Au2InAlS2Se2 (No. 5); MACE-MPA-0+D3(BJ) (machine-learned potential); V/N: 24.1 Å³/atom
intermetallic Sc4HfTiIn6 (No. 139); LDA; mean density of states in a window of roughly ±0.4 eV centred on E_F: 0.911 states/eV per atom; highest spin moment of any atom: 0.008 μ_B
tin germanide SnGe3 (No. 122); GFN1-xTB (tight binding); V/N: 25.9 Å³/atom
SnGe2Si5 (P3m1); SCAN; mean density of states in a window of roughly ±0.2 eV centred on E_F: 0.111 states/eV per atom
intermetallic TiNiCuAl (No. 216); PBEsol+DMFT; max. long-lived d moment (PM state): 0.097 μ_B; highest instantaneous on-site magnetic moment of the d electrons: 1.636 μ_B; quasiparticle mass enhancement 1/Z: 1.198
NbTi5C6 (P-3m1), +1.5% uniaxial strain along [0001]; GFN1-xTB (tight binding); strain energy per atom: 2.221 meV/atom; σ (uniaxial, tension positive): 5.081 GPa
NbAsS (No. 71), -1.5% uniaxial deformation along [001]; PBEsol; lattice constant a: 3.493 Å; b-axis length: 4.980 Å; cell length c: 11.69 Å; density: 6.532 g cm⁻³; average nearest-neighbor distance: 2.509 Å; shortest S nearest-neighbour distance: 2.540 Å
Cd2Zn3S3Se2 (No. 44), (010) plane strained biaxially by +3%, remaining dimensions unchanged; r²SCAN+D3(BJ)-ATM; strain energy per atom: 18.83 meV/atom; direction-averaged in-plane stress σ_ip (positive for tension): 4.149 GPa
intermetallic Sc2ZrMg (No. 47); PBEsol (remark: without LO-TO splitting); top zone-centre optical mode: 233 cm-1
magnesium zinc oxide Mg2Zn3O5 (No. 139); MACE-MPA-0 (machine-learned potential); E_form: -2.00 eV per atom
cubic BaCl2 (Fm-3m); PBEsol; direction-averaged lattice contribution to the thermal conductivity at 300 K: 3.126 W/m-K; average κ_L at 300 K (isotopically pure): 3.157 W/m-K
intermetallic CaAu2AgZn2 (No. 164); PBEsol; stiffness matrix element C33: 67.95 GPa; stiffness matrix element C44: 28.75 GPa; ν_VRH: 0.329; aggregate compressional wave velocity V_P: 3.370 km s⁻¹; transverse elastic wave velocity in the polycrystal: 1.700 km s⁻¹; Debye temperature derived from elastic moduli: 214.7 K
beta-cristobalite SiO2 (No. 122), +4.5% biaxial strain parallel to (100); LDA; calculated E_g^dir: 5.213 eV; vs experiment: unstrained SiO2 (P42/mnm): optical gap = 8.75 eV (single crystal, 290 K, optical absorption threshold)
vulcanite CuTe (Pmmn), +4.5% biaxial strain in the (001) plane; rVV10; mean density of states in a window of roughly ±0.2 eV centred on E_F: 0.527 states/eV per atom; avg. Fermi velocity v_F: 5.200 10⁵ m/s; direction-averaged in-plane stress σ_ip (positive for tension): 2.130 GPa
Ti2Te5S (No. 6); rVV10; E_form: -0.53 eV per atom
beryllium cadmium sulfide Be3CdS4 (No. 215); PBEsol; V/N: 16.6 Å³/atom
MgNi2As2 (Fmmm); HSE12; mean density of states in a window of roughly ±0.4 eV centred on E_F: 0.283 states/eV per atom
intermetallic Ir3Zn (No. 65); HSE06; frequency of the lowest Γ-point optical mode (negative values denote imaginary frequencies): 43.10 cm-1
hafnium boride Hf2B (No. 166); HSE06; calculated band gap: 0.00 eV
zirconium carbide Zr3C2 (No. 164); TM; V/N: 15.5 Å³/atom
lithium titanium rhodium germanide LiTiRhGe (No. 216); MS2; V/N: 13.5 Å³/atom
PbAg2SiSTe3 (No. 8); r2SCAN; V/N: 29.7 Å³/atom
C15b MgCu4Sn, +2% biaxial strain parallel to (001); r2SCAN; mean density of states in a window of roughly ±0.2 eV centred on E_F: 0.149 states/eV per atom; strain energy per atom: 6.915 meV/atom; direction-averaged in-plane stress σ_ip (positive for tension): 3.693 GPa
strontium phosphide SrP4 (No. 14); PET-MAD-S 1.6 (machine-learned potential); modulus of rigidity (Hill average): 22.43 GPa; Young's modulus (Voigt–Reuss–Hill average): 57.61 GPa; ν_VRH: 0.284; aggregate compressional wave velocity V_P: 5.202 km s⁻¹; transverse elastic wave velocity in the polycrystal: 2.856 km s⁻¹; Debye temperature derived from elastic moduli: 321.8 K
V2NiSi2 (Immm); r2SCAN; density: 5.772 g cm⁻³; average nearest-neighbor distance: 2.336 Å; lattice constant a: 3.569 Å; b-axis length: 4.894 Å; cell length c: 7.142 Å; V-site bond length averaged over the 15 nearest neighbours: 2.786 Å
L10 CoPt, -1% uniaxial deformation along [001]; PBEsol; frequency of the lowest Γ-point optical mode (negative values denote imaginary frequencies): 166.6 cm-1
Ga3ScO6 (R-3); BEEF-vdW; V/N: 11.1 Å³/atom
lithium cobalt tin sulfide Li2CoSnS4 (No. 121); r²SCAN+rVV10; effective mass of electrons: 0.90 m_e
lanthanum indium silicide LaInSi2 (No. 164), -3% biaxial strain parallel to (11-20); AM05; calculated band gap: 0.00 eV
SnZrSSe3 (No. 156); r²SCAN+D3(BJ); frequency of the lowest Γ-point optical mode (negative values denote imaginary frequencies): 24.34 cm-1
PtPdSi4 (P4/mmm), at 5 GPa; HISS; calculated band gap: 0.00 eV
Sr2BiSbO6 (R-3), at 2 GPa; DD-RSH-CAM; calculated E_g^dir: 5.014 eV